{"formula": "WMo3SeTe7", "sg": "Pm, No. 6", "xc": "PBE+D3(BJ)", "shortest Se–neighbor distance in the first coordination shell [Å]": 2.631, "longest Se–X distance (X = first-shell neighbor) [Å]": 2.671}
{"formula": "CSi7", "sg": "Pmm2, No. 25", "xc": "HSE06", "computed energy band gap [eV]": 0.00}
{"formula": "MgZnGa4O8", "sg": "F-43m, No. 216", "case": "+2.4% biaxial strain in the (110) plane", "xc": "GFN1-xTB (tight binding)", "volume [Å3/atom]": 11.7}
{"formula": "Sr2ZrRuO6", "sg": "P4/mbm, No. 127", "case": "+2% uniaxial strain along [110]", "xc": "optB88-vdW", "N(E) within ~0.4 eV of E_F [states/eV per atom]": 0.435, "E_strained − E_unstrained [meV per atom]": 3.098, "σ_uniaxial (tensile > 0) [GPa]": 3.872}
{"formula": "InScN2", "sg": "P3m1", "xc": "r²SCAN", "remark": "doubtful", "harmonic average of the effective mass of holes over crystal directions [m_e]": 0.573}
{"formula": "Pb9Si7", "sg": "Cm, No. 8", "case": "on the lattice of Sn9Si7", "xc": "LAK", "N(E) within ~0.4 eV of E_F [states/eV per atom]": 0.424}
{"formula": "Ca2Cu", "sg": "Pnma", "case": "+1.2% uniaxial strain along [100]", "xc": "PET-OMat-S (machine-learned potential)", "volume [Å3/atom]": 30.3}
{"formula": "GaHfP2F", "sg": "P-6m2, No. 187", "xc": "PET-MAD-S 1.6 (machine-learned potential)", "volume [Å3/atom]": 18.8}
{"formula": "RbO4I", "sg": "F-43m, No. 216", "case": "at 1.5 GPa", "xc": "PBE0", "computed energy band gap [eV]": 4.48}
{"formula": "HfZr3O8", "sg": "Immm", "case": "on the lattice of HfTi3O8", "xc": "HSE06", "computed energy band gap [eV]": 5.56}
{"formula": "Sn3SiC4", "sg": "P-43m, No. 215", "xc": "PET-OMAD-S (machine-learned potential)", "remark": "without LO-TO splitting", "highest optical phonon frequency at Γ [cm^-1]": 668}
{"formula": "VWSi4", "sg": "Cmmm, No. 65", "case": "-1% uniaxial strain along [100]", "xc": "PBEsol", "volume [Å3/atom]": 12.9}
{"formula": "TiZrO4", "sg": "R-3m", "xc": "PBE", "volume [Å3/atom]": 10.3}
{"formula": "CdZnTe2", "sg": "P3m1", "case": "-3% uniaxial strain along [11-20], other dimensions held", "xc": "bond-order (force field)", "E_strained − E_unstrained [meV per atom]": 4.805, "σ_uniaxial (tensile > 0) [GPa]": -1.831}
{"formula": "CdPb2Te3", "sg": "C2, No. 5", "xc": "PBEsol", "volume [Å3/atom]": 32.7}
{"formula": "magnesium metasilicate", "sg": "C2/m, No. 12", "case": "-1.5% biaxial strain in the (100) plane", "xc": "MACE-MPA-0 (machine-learned potential)", "E_strained − E_unstrained [meV per atom]": 4.558, "average in-plane stress (σ_xx + σ_yy)/2 (tensile > 0) [GPa]": -4.621}
{"formula": "Hf2Ti3N5", "sg": "R-3m, No. 166", "case": "-0.5% uniaxial strain along [0001]", "xc": "PBE", "strain averaged over the two transverse directions [%]": 0.142}
{"formula": "CuGaO2", "sg": "P3m1", "xc": "PBE", "N(E) within ~0.2 eV of E_F [states/eV per atom]": 0.424, "⟨v_F⟩ [10⁵ m/s]": 1.277, "max. atomic spin moment m_s [μ_B]": 0.000}
{"formula": "magnetite (triiron tetraoxide)", "case": "+2.4% uniaxial strain along [111], other dimensions held", "xc": "PBE", "remark": "not the ground state", "nearest-neighbor distance averaged over all atoms [Å]": 1.992, "shortest Fe–neighbor distance in the first coordination shell [Å]": 1.950, "longest Fe–X distance (X = first-shell neighbor) [Å]": 2.094}
{"formula": "scandium orthoniobate", "sg": "P-4m2, No. 115", "case": "at 6 GPa", "xc": "HSE06", "computed energy band gap [eV]": 3.29, "measured": "ScNbO4 (monoclinic wolframite-type, P2/c) at ambient pressure: band gap = 4.8 eV (powder, UV-vis diffuse reflectance)"}
{"formula": "wurtzite AlP", "sg": "P63mc", "case": "at 8 GPa", "xc": "PBEsol", "lattice parameter a [Å]": 3.761, "lattice parameter c [Å]": 6.180, "ρ_calc [g/cm^3]": 2.543, "nearest-neighbor distance averaged over all atoms [Å]": 2.306, "shortest Al–neighbor distance in the first coordination shell [Å]": 2.306, "longest Al–X distance (X = first-shell neighbor) [Å]": 2.314, "measured": "AlP (zincblende, F-43m) at ambient pressure: density = 2.38 g/cm³"}
{"formula": "Mg3ZnO4", "sg": "Pmm2, No. 25", "case": "-1.5% biaxial strain in the (010) plane", "xc": "rigid-ion Morse (force field)", "volume [Å3/atom]": 10.9}
{"formula": "LiNb2O5", "sg": "Pmmn, No. 59", "xc": "PBE+D3(BJ)", "N(E) within ~0.4 eV of E_F [states/eV per atom]": 0.119}
{"formula": "Pb2HfZrO6", "sg": "P4/mmm, No. 123", "xc": "LAK", "remark": "doubtful", "harmonic average of the effective mass of holes over crystal directions [m_e]": 1.702}
{"formula": "Nd2NiO4", "sg": "I4/mmm, No. 139", "case": "at 9 GPa", "xc": "HSE06", "remark": "not the ground state", "computed energy band gap [eV]": 0.00}
{"formula": "Lu2RuCoC2", "sg": "Pmmm", "xc": "PBEsol", "ρ_calc [g/cm^3]": 10.35, "nearest-neighbor distance averaged over all atoms [Å]": 2.023, "lattice parameter a [Å]": 3.530, "lattice parameter b [Å]": 3.818, "lattice parameter c [Å]": 6.357, "mean distance between the ruthenium site and the 2 closest atoms [Å]": 1.909}
{"formula": "Ba2ZrPbO6", "sg": "Fm-3m", "xc": "PBE", "volume [Å3/atom]": 15.7}
{"formula": "CrGe2Se3", "sg": "Immm, No. 71", "xc": "LDA", "N(E) within ~0.2 eV of E_F [states/eV per atom]": 0.264, "degree of spin polarisation around E_F [%]": 99.84, "max. atomic spin moment m_s [μ_B]": 3.824}
{"formula": "bismuth oxyselenide", "sg": "I4/mmm, No. 139", "xc": "HSE06@PBE", "computed energy band gap [eV]": 1.21}
{"formula": "rock-salt hafnium(III) nitride", "case": "at 6 GPa", "xc": "SCAN", "volume [Å3/atom]": 11.1, "measured": "HfN (Fm-3m) at ambient pressure: volume = 11.53 Å³/atom (diffraction)"}
{"formula": "Cu4BiAs3S4", "sg": "Pm, No. 6", "case": "+1.6% biaxial strain in the (001) plane, other dimensions held", "xc": "PBEsol", "remark": "doubtful: the average over energy may be far from the value at the Fermi level itself, and can even change the other way", "N(E) within ~0.4 eV of E_F [states/eV per atom]": 0.131}
{"formula": "GaB2N2P", "sg": "P3m1, No. 156", "case": "on the lattice of AlB2N2P", "xc": "PBE", "K_0 [GPa]": 228}